DFT results

r²SCAN predicts that MnFeB (Ima2) has a largest local moment of 2.57 Bohr magnetons, a saturation magnetic polarisation Js of 1.99 T, a magnitude of the spin polarisation P at the Fermi energy of 6 % and an energy gain of the FM state over the most stable alternative spin configuration of 86 meV per magnetic atom.
r²SCAN predicts that iron germanide (FeGe) (F-43m, #216) (without spin polarization) has an enthalpy of formation of 1.17 eV per atom.
r²SCAN gives Ca2Bi2O2Se3 (C2/m) an enthalpy of formation of -1.65 eV per atom.
r²SCAN gives Mn7C (manganese carbide) (C2/m, #12) a density ρ of 6.37 g cm⁻³, a signed distance to the hull of all other phases (positive above) of 35 meV atom⁻¹, an atomisation energy per atom of 3.79 eV per atom and a Fermi-level density of states of 0.70 per eV per atom.
r²SCAN predicts that intermetallic MnFeAl2 (P4/mmm, #123) (without spin polarization) has an average volume per atom of 11.8 Å³/atom.
r²SCAN predicts that Ti2Ru2Si (titanium ruthenium silicide) (P3m1, #156) has an enthalpy of formation of -0.85 eV per atom.
HSE predicts that FeOsO4 (iron osmium oxide) (P2/c, #13) has a calculated direct band gap of 1.64 eV.
r²SCAN predicts that intermetallic TcRu3 (Pmma, #51) has an enthalpy of formation of -0.04 eV per atom.
r²SCAN predicts that ZnGeF4 (P-1) has an enthalpy of formation of -2.38 eV per atom.
r2SCAN+rVV10 predicts that GeAsSe (Pnna, #52) (without spin polarization) has an average volume per atom of 25.7 Å³/atom. Experiment gives GeAsSe (Pnna) a volume of 24.94 Å³/atom (diffraction).
r²SCAN gives MgZn2BeTe4 (magnesium zinc beryllium telluride) (I-4, #82) an average volume per atom of 28.2 Å³/atom.
r2SCAN+rVV10 gives Ga2SnO3 (Pm) a density ρ of 6.28 g cm⁻³, a signed distance to the hull of all other phases (positive above) of 45 meV atom⁻¹, an atomisation energy per atom of 4.76 eV per atom and a Fermi-level density of states of 0.09 per eV per atom.
r2SCAN+rVV10 predicts that Y2TiS5 (yttrium titanium sulfide) (Pnma, #62) (without spin polarization) has an enthalpy of formation of -2.06 eV per atom.
r2SCAN+U+rVV10 predicts that Bi2NiO5 (bismuth nickel oxide) (P212121, #19) has an enthalpy of formation of -1.22 eV per atom.
r2SCAN+rVV10 predicts that InTaF8 (indium tantalum fluoride) (P21/c, #14) has a calculated Eg of 5.59 eV.
r2SCAN+DMFT at 600 K with a fixed double counting, paramagnetic predicts that intermetallic Mg3VCoNi (F-43m, #216) (double counting: fixed, bands: r2scan, kelvin: 600) has a calculated paramagnetic-phase band gap from dynamical mean-field theory of 0.0 eV, a correlation-induced mass enhancement calculated with DMFT of 1.30, a Sommerfeld coefficient γ per formula unit from DMFT of 15.6 mJ/(mol K²), a largest long-lived local moment along one axis in paramagnetic DMFT of 0.33 Bohr magnetons and a maximum instantaneous local moment along a single axis (DMFT) of 1.92 Bohr magnetons.
r²SCAN predicts that the (111) surface of W4H3 (tungsten hydride) (I-43d, #220) (remark: perhaps lowered by a distortion) has a surface formation energy of 0.51 J/m2.
r2SCAN+rVV10 predicts that TlFeTe2 (thallium iron telluride) (P21/c, #14) has an enthalpy of formation of -0.17 eV per atom.
r2SCAN+rVV10 predicts that NiFeAl2S5 (R3m) has a total magnetic moment per atom of 0.22 μB/atom.
r²SCAN gives Mg3HfO5 (magnesium hafnium oxide) (Pc, #7) an enthalpy of formation of -3.21 eV per atom.
r2SCAN+rVV10 gives In2SnSe (indium tin selenide) (R3m, #160) a total magnetic moment per atom of 0.00 μB/atom.
G0W0 with spin-orbit coupling predicts that Tl4SnS3 (thallium tin sulfide) (P21/c, #14) has a calculated Eg of 1.17 eV.
r²SCAN predicts that beryllium nitride (Be3N2) (Ia-3, #206) has a shear modulus of 201 GPa and a Young's modulus of 465 GPa.
r²SCAN gives CaNb2S6 (calcium niobium sulfide) (P-1, #2) an average volume per atom of 21.9 Å³/atom.
r²SCAN gives LiVWO6 (lithium vanadium tungsten oxide) (Cm, #8) a r2SCAN-calculated ε_inf of 4.15.
r2SCAN+U predicts that CoFe3In3O10 (cobalt iron indium oxide) (R3m, #160) has a shear modulus of 66 GPa and a Young's modulus of 177 GPa.
r²SCAN gives Y2MnCoSi2 (yttrium manganese cobalt silicide) (P21/m, #11) an average volume per atom of 18.1 Å³/atom.
r2SCAN+rVV10 predicts that SnS3 (tin sulfide) (P1, #1) has an enthalpy of formation of -0.38 eV per atom.
r²SCAN predicts that the (110) surface of lithium aluminum telluride (LiAlTe2) (Pna21, #33) has a surface formation energy of 0.38 J/m2.
r²SCAN predicts that Rb4Ho4TcGe (rubidium holmium technetium germanide) (P21/m, #11) has a density ρ of 3.98 g cm⁻³, a signed distance to the hull of all other phases (positive above) of 82 meV atom⁻¹ and a Fermi-level density of states of 0.65 per eV per atom.
the learned potential PET-MAD, at its own relaxed structure and not DFT's predicts that YIrB (yttrium iridium boride) (P21/c, #14) has a volume after relaxation with a machine learning potential of 16.30 Å³/atom, a ML-potential energy of formation for structures optimised with the same potential of -0.646 eV per atom and an energy relative to competing phases from a machine-learning potential at its own optimized geometries of 177 meV atom⁻¹.
HSE gives monoclinic cupric oxide a largest local moment of 0.70 Bohr magnetons, a saturation magnetic polarisation Js of 0.00 T and an energy gain of the FM state over the most stable alternative spin configuration of -16 meV per magnetic atom. In the lab, it shows an ordered moment of 0.65 μB (for Cu).